crystal & space group & system & functional & remark & result & experiment \\
\hline
fcc metallic silver & - & -0.75% biaxial strain in the (111) plane & DFT-LDA & doubtful: the k-mesh, or the interpolation on it, may be too coarse & V/N 16.2 Å^3/atom & unstrained Ag (Fm-3m): volume 16.87 Å³/atom (diffraction) \\
La$_5$As$_4$Bi & I4/mmm & - & AM05 & doubtful: it includes the strain energy of another functional's geometry & ΔH$_f$ -1.38 eV/atom & - \\
Rb$_2$ScSbS$_4$ & P2/m & - & DFT-LDA & - & ΔH$_f$ -1.36 eV/atom & - \\
CsTlIn2ICl3 & Cm & - & HISS & - & calculated E$_{gap}$ 2.77 eV & - \\
Ba$_3$Mn$_2$FeO$_9$ & P3m1 & +1.5% biaxial strain in the (0001) plane & HSE & - & largest single-site spin moment (m$_{max}$) 3.913 μB & - \\
Rh$_3$Ni$_3$Cu$_2$Al$_8$ & P4/mmm & - & PET-OMat-S (machine-learned potential) & - & ΔH$_f$ -0.69 eV/atom & - \\
IrPb$_2$ & C2/m & - & r²SCAN & - & V/N 23.5 Å^3/atom & - \\
W$_2$RuNi$_2$Si$_4$ & P3m1 & - & GGA-PBEsol & - & elastic stiffness c33 294.1 GPa; elastic stiffness c44 74.43 GPa; Poisson's ratio ν$_H$ in the Hill approximation 0.340; polycrystalline longitudinal sound velocity 5.740 km/s; speed of sound (shear waves, polycrystal) 2.828 km/s; θ$_D$ from the mean sound velocity 387.0 K & - \\
Hf$_3$Cr$_2$C$_2$N$_3$ & R3m & - & GGA-PBEsol & - & lattice parameter a 3.145 Å; lattice parameter c 36.58 Å; ρ 11.21 g/cm3; mean distance to the closest neighbouring atom 2.158 Å & - \\
SrZnOTe & P6$_3$mc & - & GGA-PBEsol & - & orientationally averaged effective hole mass (harmonic average) 0.305 m0; isotropic shear modulus μ (Hill approximation) 25.37 GPa; VRH-averaged elastic modulus E 65.33 GPa; elastic stiffness c11 100.2 GPa; elastic stiffness c12 47.13 GPa & - \\
CsOsF6 & R-3m & - & GGA-PBEsol & - & elastic stiffness c44 2.80 GPa; largest single-site spin moment (m$_{max}$) 2.167 μB & - \\
TiCo$_4$Ge$_3$ & I4/mmm & - & PET-OMat-S (machine-learned potential) & without LO-TO splitting & highest optical phonon frequency at Γ 270 cm⁻¹ & - \\
BaAgAsO4 & P-42c & - & SevenNet-0+D3(BJ) (machine-learned potential) & without LO-TO splitting & highest optical phonon frequency at Γ 789 cm⁻¹ & - \\
NiCu2Al3 & P4/mmm & - & SevenNet-0 (machine-learned potential) & doubtful: it relaxed to a cell whose proportions differ from the given one's by over 8%; without LO-TO splitting & highest optical phonon frequency at Γ 313 cm⁻¹ & - \\
Hf3ZrSb2As2 & P-3m1 & P-3m1 order with 20% unlike pairs & GGA-PBEsol & - & V/N 21.3 Å^3/atom & - \\
ordered Ta$_{0.5}$Nb$_{0.5}$W$_3$ & P4/mmm & - & DFT-LDA & - & calculated E$_{gap}$ 0.00 eV & - \\
TiZnCu2S2Se2 & #42 & - & r²SCAN & - & V/N 20.3 Å^3/atom & - \\
Mg$_2$Sc$_6$O & Fm$\bar{3}$m & -1.5% biaxial strain in the (110) plane & HSE & - & calculated E$_{gap}$ 0.00 eV & - \\
dimercury sulfate (Hg$_2$SO$_4$) & P2/c & -1.6% uniaxial strain along [010] & r2SCAN+D3(BJ) & - & calculated E$_{gap}$ 2.29 eV & - \\
Ti$_2$GaC & R3m & +2% uniaxial strain along [1-100] & SevenNet-0 (machine-learned potential) & - & E$_{strain}$ 3.106 meV per atom; longitudinal stress in uniaxial tension (+) or compression (−) 3.591 GPa & - \\
C$_5$H$_4$N$_2$O$_3$S$_2$ & P$\bar{1}$ & - & r2SCAN+rVV10 & - & orientationally averaged effective hole mass (harmonic average) 1.770 m0 & - \\
Hf$_2$VS$_2$Se$_4$ & P$\bar{3}$m1 & +0.8% uniaxial strain along [0001] & HSE06+D3(BJ) & - & net magnetization 0.11 μB/atom & - \\
FePt$_2$Zn & Pmmm & spins up-up-down & optPBE-vdW & - & D(E) averaged from about 0.4 eV below to about 0.4 eV above E$_F$ 0.845 states/eV per atom; spin polarisation near the Fermi level -8.34 %; largest single-site spin moment (m$_{max}$) 3.064 μB; energy difference E − E(ferromagnetic start) 95.35 meV per Fe atom & - \\
Ag$_5$Mg$_3$ & C2/m & - & HSE & - & V/N 18.2 Å^3/atom & - \\